DFT results

Within r2SCAN meta-GGA, rhombohedral TaV2C2 [R3m] (non-spin-polarized) is found to have a theoretical energy gap of 0.00 eV. When Sr2ZnTeO6 (C2/m) is measured, the band gap is 4.14 eV (powder, 298 K, diffuse reflectance). Within HSE06 hybrid DFT, monoclinic Sr2ZnTeO6 [C2/m] is found to have a theoretical energy gap of 3.46 eV. hexagonal Tm3Mg3ZnGa2 [P-62m] was studied in r2SCAN meta-GGA (remark: 4f levels left out), where its theoretical energy gap equals 0.00 eV. In experiments on Sr2TiO4 (I4/mmm), the band gap is 3.33 eV (Ruddlesden-Popper n=1 layered perovskite, tetragonal, powder, UV-Vis diffuse reflectance). Within an optimally tuned hybrid with spin-orbit coupling, Ruddlesden-Popper Sr2TiO4 is found to have a theoretical energy gap of 4.02 eV.